Calculations on BaCdIn3 [I-4m2] with r2SCAN (remark: without LO-TO splitting) yield a maximum zone-center phonon frequency (no LO-TO splitting) of 157 cm-1.
With r²SCAN+rVV10, we obtain for Ga2AlP2As [Cm] (+1.6% uniaxial strain along [100], other dimensions held) a calculated minimum direct energy gap of 1.631 eV.
Calculations on InAl<sub>4</sub>Sb<sub>3</sub>As<sub>2</sub> [R3m, rhombohedral] with r2SCAN yield a lowest zone-center optical phonon frequency (negative if imaginary) of 37.55 cm-1.
With PBEsol, we obtain for InGaPBi [P3m1, trigonal] (remark: without LO-TO splitting) a maximum zone-center phonon frequency (no LO-TO splitting) of 317 cm-1.
Calculations on ordered CdAs<sub>0.75</sub>P<sub>1.25</sub> [P2, monoclinic] with PET-OMAD-S (machine-learned potential) yield a mean atomic volume of 22.8 Å³ per atom.
With SevenNet-l3i5 (machine-learned potential), we obtain for Ti<sub>2</sub>Se [P6<sub>3</sub>/mmc, hexagonal] (under biaxial strain of -1.2% in the (0001) plane) a mean atomic volume of 17.3 Å³ per atom. When unstrained Ti2Se (Pnnm) is measured, the volume is 16.46 Å³/atom (diffraction).
Calculations on ordered InSe<sub>0.25</sub>S<sub>0.75</sub> [Pm, monoclinic] with HSE06+D3(BJ) yield a hole effective mass m<sub>h</sub>* harmonically averaged over directions of 0.318 m₀, a modulus of rigidity (Hill average) of 18.46 GPa, an aggregate Young's modulus Y (VRH) of 47.10 GPa, an ω<sub>max</sub>(Γ) of the simulation cell of 322.7 cm-1, a mixing energy relative to InS and InSe in the R-3m structure of 3.199 meV atom⁻¹ and a Poisson's ratio (Hill) of 0.276.
With PET-OMat-S (machine-learned potential), we obtain for CaAl<sub>2</sub>TiO<sub>6</sub> [R-3, rhombohedral] a B<sub>0</sub> of 121 GPa.
Calculations on Li2SiS3 [Cmc21] (at 6 GPa) with r2SCAN yield a calculated electronic band gap of 3.51 eV.
With LDA, we obtain for Ge [P43212] (-1.5% biaxial strain in the (001) plane) a strain energy of 5.097 meV atom⁻¹ and a mean in-plane stress (negative in compression) of -2.683 GPa.
With BEEF-vdW, we obtain for NaBaTa<sub>2</sub>O<sub>6</sub> [P4/mmm, tetragonal] a density of states within about 0.2 eV of the Fermi energy of 0.183 states/eV per atom.
Calculations on Al2InGaN4 [Amm2] with HSE12s+SOC (remark: without LO-TO splitting) yield a maximum zone-center phonon frequency (no LO-TO splitting) of 754 cm-1.
With HSE06, we obtain for Ge3Si2 [R-3m] (+3% biaxial strain in the (0001) plane) a mean atomic volume of 22.8 Å³ per atom.
With rSCAN, we obtain for MnGa<sub>2</sub> [P6/mmm, hexagonal] a net magnetic moment μ of 0.00 μ_B/atom.
Calculations on PbB<sub>2</sub>HfO<sub>6</sub> [R-3, rhombohedral] with MS-B86bl yield a ΔH<sub>f</sub> of -2.43 eV atom⁻¹.
With PET-OMAD-S (machine-learned potential), we obtain for Lu<sub>3</sub>AlN [Pm-3m, cubic] a v<sub>L</sub> (polycrystal) of 4.353 km s⁻¹, a transverse elastic wave velocity in the polycrystal of 2.619 km s⁻¹ and a θ<sub>D</sub> from elastic constants of 321.1 K.
With HSE06, we obtain for YAu<sub>4</sub>In [Cmmm, orthorhombic] a calculated electronic band gap of 0.00 eV.
Calculations on Pd<sub>2</sub>InHf [Cmmm, orthorhombic] with r2SCAN yield a density of states within about 0.4 eV of the Fermi energy of 0.450 states/eV per atom.
Calculations on BaCu<sub>2</sub>Te<sub>2</sub> [P-3m1, trigonal] with r2SCAN yield an average electron effective mass of 0.42 m₀.
With PET-MAD-S 1.6 (machine-learned potential), we obtain for CaCu<sub>2</sub>Si [P6<sub>3</sub>/mmc, hexagonal] a B<sub>0</sub> of 72 GPa.
Calculations on Hg4SSeTe2 [I-42m] with PBEsol yield a B<sub>0</sub> of 48 GPa.
Calculations on AlGaP<sub>2</sub>Te<sub>6</sub>Se<sub>2</sub> [P1, triclinic] with r2SCAN yield a ΔH<sub>f</sub> of -0.17 eV atom⁻¹.
Calculations on MgRhCuGa [F-43m, cubic] (using the MgRhPdGa cell parameters) with r²SCAN+SOC yield a density of states within about 0.2 eV of the Fermi energy of 0.433 states/eV per atom and a mean carrier speed at the Fermi energy of 7.395 10⁵ m/s.
With GFN1-xTB (tight binding), we obtain for W<sub>3</sub>MoS<sub>5</sub>Se<sub>3</sub> [P3m1, trigonal] ([11-20] axis strained by +1.6%, remaining dimensions unchanged) (remark: doubtful: it relaxed to a cell whose proportions differ from the given one's by over 8%) a strain energy of 2.499 meV atom⁻¹ and a uniaxial stress (+ tensile, − compressive) of 2.736 GPa.